Computed values

Task: estimate the HSE06+D3 result for Ca4PrO(BO3)3 in Cm.
Answer: average volume per atom 13 Å³/atom
In the lab, it shows a volume of 13.05 Å³/atom (296 K, diffraction).

Q: What does r2SCAN+D4 give for cubic Nd3Te4 in I-43d?
A: The average volume per atom is 31 Å³/atom.
Measurements on it find a volume of 29.95 Å³/atom (diffraction).

Q: What does B3LYP give for orthorhombic Er2Ba3P4S16 in Pbcn?
A: The average volume per atom is 27 Å³/atom.
In the lab, it shows a volume of 24.56 Å³/atom (293 K, diffraction).

Task: estimate the r2SCAN0 result for CuSe3Br in Pmna.
Answer: average volume per atom 26 Å³/atom
When it is measured, the volume is 24.80 Å³/atom (diffraction).

Task: estimate the PBE+D3 result for monoclinic Sn2P2Se6 in P2_1/c.
Answer: average volume per atom 25 Å³/atom
Measurements on Sn2P2Se6 (P21/c) find a volume of 25.25 Å³/atom (diffraction).

Q: What does rev-vdW-DF2 give for sillenite-type TiBi12O20?
A: The average volume per atom is 16 Å³/atom.
Measurements on it find a volume of 16.09 Å³/atom (293 K, diffraction).

Task: estimate the HSE06+D3 result for cubic WZnBa2O6 in Fm-3m.
Answer: average volume per atom 13 Å³/atom
When it is measured, the volume is 13.37 Å³/atom (diffraction).

Q: What does r2SCAN give for Nowotny–Juza ZnLiN?
A: The average volume per atom is 10 Å³/atom.
Experiment gives ZnLiN (F-43m) a volume of 9.67 Å³/atom (diffraction).

Task: estimate the PBEsol result for RbClO3 in R3m.
Answer: average volume per atom 18 Å³/atom
In the lab, it shows a volume of 17.51 Å³/atom (diffraction).

Q: What does r2SCAN0 give for karrooite (Ti2MgO5)?
A: The average volume per atom is 11 Å³/atom.
In experiments on it, the volume is 11.37 Å³/atom (diffraction).

Task: estimate the B3LYP result for NaCl-type YSb.
Answer: average volume per atom 31 Å³/atom
As measured, it has a volume of 29.28 Å³/atom (diffraction).

Task: estimate the optB86b-vdW result for cubic SnCsCl3 in Pm-3m.
Answer: average volume per atom 34 Å³/atom
Experimentally, it has a volume of 33.35 Å³/atom (diffraction).